Within DFT-PBEsol, Cu substituting for Mg (11-fold site) in Mg9Si5 (P63/m) (1 in 18) is found to have a substitutional energy of 0.9 eV.

A neutral Pt vacancy (next to 4 Pt and 8 Zn) in RhPt5Zn6 (P2/m) (24-atom cell) was studied in r2SCAN+rVV10, where its electronic DOS in a window of about ±0.4 eV centered on the Fermi energy equals 0.264 states/eV per atom.

Experiment gives TbAl2 (Fd-3m) a density of 5.807 g/cm³ (X-ray density). TbAl2 (I4_1/amd, no. 141) was studied in DFT-PBEsol, where its unit-cell edge length a equals 5.503 Å, its c equals 7.784 Å, its mass per unit volume equals 5.999 g/cc, its average nearest-neighbor distance ⟨dNN⟩ equals 2.910 Å and its average distance d_avg from Tb to the 16 nearest atoms equals 3.262 Å.

a (001)-oriented LaTiO3 surface (C2/m, no. 12) (film 17.5 angstroms in thickness) was studied in hybrid DFT (HSE06), where its ionization potential (IP) equals 2.7 eV.

Within PET-OMat-S (machine-learned potential), a neutral Cu self-interstitial (Cu_i) in CaCu2Al (R-3m, no. 166) (32-atom supercell, referenced to the pure elements) is found to have a formation energy of 0.5 eV.

The (001) surface of YSc2Te4 (C2/m) (6.4 Å film) was studied in DFT-PBEsol, where its E_surf equals 0.9 J/m².

ZrTiCoPd (P4mm, no. 99) was studied in hybrid DFT (HSE06), where its electronic DOS in a window of about ±0.2 eV centered on the Fermi energy equals 0.688 states/eV per atom and its mean Fermi velocity ⟨vF⟩ equals 2.917 10⁵ m/s.

a (001)-oriented La2AsSe surface (I4_1/amd, no. 141) (film 6.1 angstroms in thickness) was studied in DFT (r2SCAN) (remark: doubtful), where its work function Φ equals 2.7 eV.

A two-dimensional crystal of RhPCl2 (P3m1, no. 156) (thickness of 3 layers) was studied in vdW-DF2, where its calculated band-gap energy equals 0.2 eV.

Within vdW-DF-cx, a S-for-Se substitution (S_Se) (site 2 of 2) in Sc4BiAsSe2 (P2/m, no. 10) (1/8 substitution) (remark: doubtful: it includes the strain energy of another functional's geometry) is found to have a substitutional energy of -0.9 eV.

Within hybrid DFT (HSE06), the (100) surface of Ta8Nb5 (P-1) (5.2 Å film) is found to have a calculated band-gap energy of 0.0 eV.

Within SCAN+rVV10, Si substituting for C in W2C (Pbcn) (1 in 8) (remark: doubtful: it includes the strain energy of another functional's geometry) is found to have a substitutional energy of 3.5 eV.

LiSr4Fe3O12 (Im-3m, no. 229) was studied in AM05 (remark: doubtful), where its electron spin polarization in an energy window around EF equals 8.51 %.

When Cd0.25Zn0.75S (alloy, P63mc) is measured, the band gap is 3.2 eV (film, optical absorption). The (11-20) surface of CdZn3S4 (R3m) (5.8 Å film) was studied in HISS, where its calculated Eg (direct) equals 3.839 eV.

Pb substituting for Mg (5-fold site) in Mg5Si3 (I4/mcm) (1 in 40) was studied in hybrid DFT (HSE06), where its electronic DOS in a window of about ±0.4 eV centered on the Fermi energy equals 0.237 states/eV per atom.

Within MS-B86bl, CoPt4Cu5 (P-1, no. 2) is found to have a calculated band-gap energy of 0.0 eV.

TiSi4TaC6 (P3m1, no. 156) was studied in DFT (r2SCAN), where its electronic DOS in a window of about ±0.4 eV centered on the Fermi energy equals 0.168 states/eV per atom.

Within rev-vdW-DF2, Ni substituting for Pt in La2Pt6PdB (R-3m) (1 in 24) is found to have an electronic DOS in a window of about ±0.4 eV centered on the Fermi energy of 0.519 states/eV per atom.

Within DFT (r2SCAN), a (100)-oriented CaBe2Ge2-type SrPd2Sb2 surface (film 13.9 angstroms in thickness) is found to have an electronic DOS in a window of about ±0.2 eV centered on the Fermi energy of 0.450 states/eV per atom.

The (010) surface of LiLa2NbO6 (P21/c) (11.5 Å film) was studied in DFT (r2SCAN), where its electron affinity χ equals 2.2 eV.

Si substituting for Ge (9-fold site) in Pd3Ni4Ge4 (Imm2) (1 in 12) was studied in rev-vdW-DF2 (remark: doubtful: it includes the strain energy of another functional's geometry), where its substitutional energy equals -0.6 eV.

In the lab, bulk HfO2 (monoclinic, P21/c) shows a smallest direct gap of 5.61 eV (powder, 300 K, diffuse reflectance). a (001)-oriented rutile HfO2 surface (film 6.4 angstroms in thickness) was studied in HSE06@PBE, where its calculated Eg (direct) equals 5.837 eV.

Within r2SCAN+SOC, the (100) surface of Hf3ZnGa3 (C2/m) (9.5 Å film) is found to have an electronic DOS in a window of about ±0.2 eV centered on the Fermi energy of 0.553 states/eV per atom.

A S-for-N substitution (S_N) in Ba2NH (P-3m1, no. 164) (1/9 substitution) was studied in DFT (r2SCAN) (remark: doubtful), where its cell spin magnetic moment equals 0.206 μB and its maximum atom-resolved spin moment equals 0.003 μB.